- 2H-molybdenum(IV) telluride: rev-vdW-DF2 heat of formation -0.25 eV/atom; vs lab value: MoTe2 (P21/m): formation enthalpy = -84 kJ/mol (powder, 298.15 K, quoted from O'Hare and Hope)
- Rb3C6F2 in R-3m, #166: r²SCAN heat of formation -1.06 eV/atom
- Ba6CoSc2Ta3O18 in R-3m, #166: r2SCAN+rVV10 heat of formation -3.33 eV/atom
- NaGa4F12 in Im-3, #204: r²SCAN heat of formation -2.75 eV/atom
- V3N in C2221, #20: r²SCAN heat of formation -0.80 eV/atom
- KNaScInO4 in R3m: r²SCAN heat of formation -2.45 eV/atom
- LiHg2AlPo4 in I-4, #82: r²SCAN heat of formation -0.33 eV/atom
- HfTiAlN in P63mc, #186: GGA-PBEsol heat of formation -1.20 eV/atom